Calculated properties

RPBE run on ZrPbS2F2 [P4mm, tetragonal] finished: computed electronic band gap = 1.61 eV
PBEsol run on MoW2Si6 [Fmmm, orthorhombic], neutral Mo-on-Si antisite defect (next to 1 Mo, 5 Si and 4 W), 27-atom simulation cell finished: average outward displacement of the defect's nearest neighbors = 0.021 Å, maximum host-atom displacement = 0.161 Å
PBEsol run on SnBaS2 [P21/c, monoclinic] finished: cell volume per atom = 28.0 A^3/atom [experiment: volume = 28.57 Å³/atom (diffraction)]
r2SCAN+rVV10 run on bcc Cr, (111) surface, 4.1 Å slab finished: density of states N(E) averaged over approximately EF ± 0.2 eV = 0.735 states/eV per atom
LDA run on TlAlTi6N2 [Fm-3m, cubic], neutral Al vacancy defect, relative to the pure elements, supercell of 40 atoms (remark: doubtful: it includes the strain energy of another functional's geometry) finished: defect formation energy = 3.04 eV
HSE06@PBE run on NaCl-type NaH finished: computed largest gap near EF = 4.855 eV, computed occupied-unoccupied gap = 4.855 eV
r2SCAN run on Ga8Ca3 [Immm, orthorhombic], Zn substituting for Ga (site 2 of 4), 6.25% Zn-doped finished: density of states N(E) averaged over approximately EF ± 0.4 eV = 0.315 states/eV per atom
PBEsol run on Rb2SbBr6 [Fm-3m, cubic], (111) surface, 12.3 Å slab finished: γ_surf = 0.06 J/m^2
PBEsol run on Cd6TeSSe4 [Cm] finished: ρ_calc = 5.572 g/cm³, average nearest-neighbour interatomic distance = 2.615 Å, lattice constant a = 22.46 Å, cell parameter along the b axis = 4.326 Å, c = 7.055 Å, angle β between the conventional lattice vectors a and c = 90.10 °
WC run on CoPtO2 [R-3m, rhombohedral], (11-20) surface, 5.7 Å slab finished: vacuum work function = 4.88 eV
RPBE run on α-GeTe, (11-20) surface, 6.2 Å slab finished: computed min. direct gap = 0.697 eV
LDA run on PtTe [R-3m], sheet, 1 layer finished: vacuum work function = 4.81 eV
HSE06+D3(BJ)-ATM run on In4Ga4SbAs3Bi4 [R3m] finished: computed electronic band gap = 0.00 eV
PBEsol run on ordered Si0.5Ge0.5 [P-3m1, trigonal], (11-20) surface, 7.9 Å thick hydrogen-passivated film (remark: doubtful: it includes the strain energy of another functional's geometry) finished: surface energy referenced to the bulk and molecular H2 = 0.251 J/m^2
PBE run on ordered Zr0.25Ti0.75N [C2/m, monoclinic] finished: cell volume per atom = 10.3 A^3/atom
PBE+D3(BJ) run on MoTiSSe3 [P3m1, trigonal], neutral Se-on-Mo antisite defect, relative to the pure elements, supercell of 24 atoms finished: defect formation energy = 4.84 eV